{"formula": "Ti-Ir-Pt-Ni compound TiIrPtNi", "sg": "Pmmm", "xc": "DFT (PBEsol)", "volume [Å³ per atom]": 13.4}
{"formula": "Pt2Si", "sg": "I4/mmm", "case": "+1.2% biaxial strain in the (100) plane", "xc": "DFT (r2SCAN)", "volume [Å³ per atom]": 15.6, "expt.": "unstrained Pt2Si (I4/mmm): volume = 15.49 Å³/atom (diffraction)"}
{"formula": "BaCuSb (barium copper antimonide)", "sg": "P6̄m2", "xc": "DFT (PBEsol)", "volume [Å³ per atom]": 28.0}
{"formula": "Cu2HgTiSSe3", "sg": "Cm", "xc": "HISS+SOC", "volume [Å³ per atom]": 22.6}
{"formula": "Lu-Ta-Ru compound LuTa₂Ru₃", "sg": "P4/mmm", "xc": "DFT (r2SCAN)", "volume [Å³ per atom]": 16.5}
{"formula": "Zr₄Sc₂C₃ (zirconium scandium carbide)", "sg": "C2/m", "xc": "hybrid DFT (HSE06)", "volume [Å³ per atom]": 17.2}
{"formula": "CsNaOsO₄ (cesium sodium osmium oxide)", "sg": "I4̄", "case": "biaxially strained by -1.5% in the (100) plane", "xc": "DFT (PBEsol)", "volume [Å³ per atom]": 22.6}
{"formula": "Ta-W-Al compound Ta₂WAl₃", "sg": "R3̄m", "xc": "DFT (PBEsol)", "volume [Å³ per atom]": 15.8}
{"formula": "Hf4PtS6Se4", "sg": "P3m1", "xc": "PET-MAD-S 1.6+D3(BJ) (machine-learned potential)", "volume [Å³ per atom]": 22.6}
{"formula": "Ca-Zr-Bi compound CaZrBi₂", "sg": "R3̄m", "xc": "DFT (PBEsol)", "volume [Å³ per atom]": 28.9}
{"formula": "TiSe2", "sg": "I41/amd", "xc": "GFN1-xTB (tight binding)", "remark": "doubtful: it relaxed to a cell whose proportions differ from the given one's by over 8%", "volume [Å³ per atom]": 22.9, "expt.": "TiSe2 (P-3m1): volume = 21.80 Å³/atom (diffraction)"}
{"formula": "rhombohedral GeTe", "case": "biaxially strained by -0.8% in the (101̄0) plane", "xc": "DFT-LDA", "volume [Å³ per atom]": 25.1, "expt.": "unstrained GeTe (Fm-3m): volume = 27.27 Å³/atom (diffraction)"}
{"formula": "SrCaSc₄O₈ (strontium calcium scandium oxide)", "sg": "F4̄3m", "case": "biaxially strained by +1.5% in the (110) plane", "xc": "DFT (r2SCAN)", "volume [Å³ per atom]": 14.0}
{"formula": "GeSi₃", "sg": "P4̄m2", "xc": "PET-OMat-S (machine-learned potential)", "volume [Å³ per atom]": 21.1}
{"formula": "Zr2InZn", "sg": "P4/mmm", "xc": "PET-OMAD-S (machine-learned potential)", "volume [Å³ per atom]": 19.5}
{"formula": "CaCdSi (calcium cadmium silicide)", "sg": "Cmcm", "xc": "r2SCAN-L", "volume [Å³ per atom]": 23.4}